The (100) surface of BaRuP (space group P4/nmm) (6.0 Å film) was studied in DFT (PBEsol), where its density of states within about 0.2 eV of the Fermi level equals 0.734 states/eV per atom. Within r2SCAN meta-GGA, a Zn atom occupying a Si lattice site (next to 3 Co, 4 Hf, 1 Nb and 1 Si) in monoclinic CoHfNbSi2 (space group C2/m) (site fraction 1/12) is found to have a lattice constant a of 9.586 Å, a lattice constant b of 3.845 Å, a lattice constant c of 9.186 Å, a mean distance from the doped site to its 9 nearest neighbours of 2.587 Å and a change in volume per atom of 0.592 %. When undoped MoS4W (alloy, P63/mmc) is measured, the band gap is 1.4 eV (photoluminescence at ambient conditions). A vanadium atom occupying a W lattice site in orthorhombic MoS4W (space group Amm2) (16.7% V substitution) was studied in rVV10, where its computed widest gap near the Fermi level equals 0.774 eV and its computed gap between filled and empty levels equals 0.000 eV. A neutral Al antisite on the Zn site (site 1 of 3) in tetragonal Al3InSr2Zn4 (space group P-4m2) (30 atoms per supercell) was studied in HSE06 hybrid DFT, where its density of states within about 0.4 eV of the Fermi level equals 0.301 states/eV per atom.